When ordered Sn₀.₁₂₅Ge₀.₈₇₅ (space group P3m1, #156) is calculated with PET-MAD-S 1.6 (machine-learned potential), the shear modulus (Hill average) is 32.87 GPa, the Young's modulus (Hill average) is 82.44 GPa, the elastic constant C11 is 100.6 GPa, the elastic constant C12 is 36.93 GPa, the elastic constant C13 is 26.48 GPa and the elastic constant C33 is 122.3 GPa.
We ran GGA-PBEsol on delta3-MoN and found that its lattice constant a is 5.681 Å, its lattice constant c is 5.631 Å, its density is 9.280 g/cm³, its mean distance to the nearest neighbour is 2.134 Å and its shortest distance from Mo to another atom is 2.121 Å. When MoN (P63mc) is measured, a = 5.725, c = 5.608 Å (hexagonal, superstructure cell with doubled axes). When MoN (phase not stated) is measured, the density is 9180 kg/m³.
When Al₂Ru (space group I4/mcm, #140) (9 GPa) is calculated with GGA-PBEsol, the volume is 15.6 Å³/atom.
When Ta₃Se₈ (space group R3̄, #148) is calculated with GGA-PBE, the formation energy is -0.39 eV/atom.
When ordered AlP₀.₂₅Sb₀.₇₅ (space group Pmm2, #25) (+2% biaxial strain parallel to (001), zero out-of-plane strain) is calculated with PBE0, the calculated band gap is 1.98 eV.
When IrPt (space group R-3m) (+3% biaxial strain in the (10-10) plane, other dimensions held) is calculated with r²SCAN, the density of states within about 0.2 eV of the Fermi level is 1.428 states/eV per atom, the mean Fermi velocity is 4.500 10⁵ m/s, the energy relative to the unstrained cell is 55.16 meV/atom and the mean in-plane stress, positive in tension is 18.17 GPa.
When Pb2CrSe2Te (space group P3m1) is calculated with GGA-PBE (remark: doubtful: it includes the strain energy of another functional's geometry), the formation energy is -0.32 eV/atom.
We ran r2SCAN+rVV10 on YN (space group P6₃/mmc, #194) (initial symmetry P63/mmc) and found that its calculated band gap is 1.09 eV. In experiments on YN (Fm-3m), the band gap is 1.5 eV.
When Pt₂Al₃ (space group P3̄m1, #164) is calculated with rSCAN, the volume is 15.9 Å³/atom.
We ran GGA-PBE on Ir2Pd (space group I4/mmm) (-3% uniaxial strain along [001]) (remark: without LO-TO splitting) and found that its highest zone-center phonon is 198 cm-1.
We ran GGA-PBEsol on GaB₂AsSb₂ (space group Imm2, #44) and found that its hole mass (harmonic mean over directions) is 0.163 m_e.
When SrHfMo₂P₆ (space group Pma2, #28) ((001)-plane biaxial strain: +1.5%) is calculated with GGA-PBE, the density of states within about 0.4 eV of the Fermi level is 0.419 states/eV per atom.
When Sn₃GeSi₂N₈ (space group Pm, #6) is calculated with LDA, the electron effective mass is 0.26 m_e.
When SrBiFeMnO₆ (space group R3, #146) is calculated with GGA-PBE, the lattice constant a is 5.561 Å, the lattice constant c is 13.51 Å, the density is 6.929 g/cm³ and the mean distance to the nearest neighbour is 2.051 Å.
When Li2Be2CTe (space group P4mm) is calculated with RPBE, the density of states within about 0.2 eV of the Fermi level is 0.165 states/eV per atom.
When tetragonal Bi₂Pd is calculated with vdW-DF-C09, the volume is 24.6 Å³/atom. In the lab, it shows a volume of 24.46 Å³/atom (diffraction).
When YInSc₈Ga₂N₁₂ (space group C2/m, #12) is calculated with GGA-PBEsol, the formation energy is -1.48 eV/atom.
When BaSrTi₂O₆ (space group R3m, #160) ((0001)-plane biaxial strain: -2%) is calculated with PBEsol+U, the electron effective mass is 0.67 m_e.
When Ta₃Nb₃C₂N (space group P3, #143) is calculated with SevenNet-l3i5 (machine-learned potential), the volume is 14.1 Å³/atom.
We ran HSE06@PBE on CsBaI₃ (space group Pnma, #62) and found that its calculated smallest direct gap is 4.713 eV.
We ran PET-OMat-S (machine-learned potential) on RuNbO4 (space group Cmmm) and found that its bulk modulus is 215 GPa.
We ran revTPSS on TaWSe₂Te₂ (space group P6̄m2, #187) (uniaxial strain ε = -1% along [11̄00]) and found that its density of states within about 0.2 eV of the Fermi level is 0.564 states/eV per atom.
When TiPd₂Te₄Se₂ (space group P3m1, #156) is calculated with GGA-PBE, the density of states within about 0.2 eV of the Fermi level is 0.525 states/eV per atom.
When GeSiO4 (space group C2) is calculated with GGA-PBE, the volume is 15.9 Å³/atom.
We ran LDA on Mn2CoPd (space group P4/mmm) and found that its volume is 12.3 Å³/atom.
We ran PBE+D3(BJ) on Nb₂O₅ (space group P2₁/m, #11) (uniaxial strain ε = +2.4% along [100]) and found that its lattice constant a is 6.848 Å, its lattice constant b is 3.787 Å, its lattice constant c is 6.969 Å, its density is 4.885 g/cm³, its mean distance to the nearest neighbour is 1.846 Å and its shortest distance from O to its first shell of neighbours is 1.719 Å. Experiment gives unstrained Nb2O5 (phase not stated) a density of 4.47 g/cm³.
We ran GGA-PBEsol on Ga2AlP3 (space group I-4m2) and found that its calculated band gap is 1.47 eV.
When PbAl₂HfO₆ (space group P4/mmm, #123) is calculated with MACE-MPA-0 (machine-learned potential), the volume is 10.5 Å³/atom.
When ordered W₀.₅Mo₀.₅S₂ (space group P3̄m1, #164) (-3% biaxial strain parallel to (0001), zero out-of-plane strain) is calculated with GFN1-xTB (tight binding), the calculated smallest direct gap is 1.435 eV. As measured, unstrained W0.5Mo0.5S2 (alloy, P63/mmc) has a smallest direct gap of 1.85 eV (photoluminescence).
We ran LDA on awaruite (FeNi₃) ((001)-plane biaxial strain: +2%) and found that its volume is 10.4 Å³/atom. As measured, unstrained FeNi3 (Pm-3m) has a volume of 11.14 Å³/atom (diffraction).
When VZrTiN₃ (space group P3m1, #156) ([112̄0]–[0001] shear strain: +1.5%) is calculated with GGA-PBEsol, the density of states within about 0.2 eV of the Fermi level is 0.503 states/eV per atom, the energy relative to the unstrained cell is 1.448 meV/atom and the shear stress is 3.157 GPa.
When Hf2ZrTaSi4 (space group Pmm2) is calculated with RPBE (remark: doubtful: it includes the strain energy of another functional's geometry), the formation energy is -0.38 eV/atom.